Al2O5Ti (space group Cmc21) (ε_[010] = +1%, uniaxial) was studied in rigid-ion Morse (force field), where its atomic volume equals 10 A^3/atom. Within PBEsol+U, anatase TiO2 (space group I41/amd) is found to have an atomic volume of 12 A^3/atom. In the lab, it shows a volume of 11.37 Å³/atom (298 K, diffraction). Ge4MoTi3 (space group R3) was studied in MACE-MPA-0 (machine-learned potential), where its atomic volume equals 16 A^3/atom. Within DFT (PBE), Au2GeK2Se4 (space group Fddd) is found to have an atomic volume of 30 A^3/atom. Within DFT (PBEsol), ordered Ta0.5Nb0.5Bi (space group Imm2) is found to have an atomic volume of 22 A^3/atom. CdO2Pb (space group P4/nmm) was studied in r²SCAN+rVV10, where its atomic volume equals 17 A^3/atom. Within SevenNet-0 (machine-learned potential), ordered Mg0.125Cd0.25Zn0.625S (space group P3m1) is found to have an atomic volume of 22 A^3/atom. Al3Sc2Ta2 (space group P6/mmm) (-0.5% biaxial strain parallel to (0001)) was studied in PET-OMat-S (machine-learned potential), where its atomic volume equals 18 A^3/atom. Al2BInP4 (space group P3m1) was studied in r²SCAN+D3(BJ), where its atomic volume equals 19 A^3/atom. Within DFT (PBE), Ge7Pb3Si4 (space group Cm) is found to have an atomic volume of 26 A^3/atom. GeHfO8Si2 (space group Pm) (+1.5% biaxial strain parallel to (010)) was studied in PET-OMAD-S (machine-learned potential), where its atomic volume equals 10 A^3/atom. Cu7InO4 (space group C2/m) was studied in DFT (PBE), where its atomic volume equals 15 A^3/atom. rutile GeO2 (space group P42/mnm) (-2% biaxial strain in the (001) plane) was studied in rigid-ion Morse (force field), where its atomic volume equals 9 A^3/atom. In experiments on unstrained GeO2 (P42/mnm), the volume is 9.26 Å³/atom (diffraction). Within PBE+U, F6MnO4Ti3 (space group Fm-3m) is found to have an atomic volume of 10 A^3/atom. Within Vashishta (force field), 4H-CSi (at a pressure of 3 GPa) is found to have an atomic volume of 10 A^3/atom. Experimentally, CSi (R3m) at ambient pressure has a volume of 10.36 Å³/atom (diffraction). Within DFT (PBEsol), AlAs3Ga2 (space group Cm) is found to have an atomic volume of 23 A^3/atom. B1 AsIn was studied in DFT (PBE), where its atomic volume equals 24 A^3/atom. When AsIn (F-43m) is measured, the volume is 27.79 Å³/atom (diffraction). Within DFT (PBEsol), Al2Ru (space group P-3m1) is found to have an atomic volume of 15 A^3/atom. Within rev-vdW-DF2, BLiS2 (space group P3m1) (ε_[0001] = +1%, uniaxial) is found to have an atomic volume of 15 A^3/atom. Within PET-MAD-S 1.6 (machine-learned potential), AlInO3 (space group P63/mmc) is found to have an atomic volume of 11 A^3/atom. CdFe2O4 (space group I41/amd) was studied in PET-OMat-S (machine-learned potential) (remark: doubtful), where its atomic volume equals 12 A^3/atom. Within DFT (PBEsol), I2Pb (space group P42/mnm) is found to have an atomic volume of 45 A^3/atom. As measured, I2Pb (R-3m) has a volume of 41.84 Å³/atom (diffraction). ordered Zr0.5Ti0.5O2 (space group Pmma) (ε_[010] = -1.5%, uniaxial) was studied in rigid-ion Morse (force field), where its atomic volume equals 13 A^3/atom. Within PBEsol+D3, ordered Mg0.5Cd0.5Se (space group R3m) is found to have an atomic volume of 27 A^3/atom.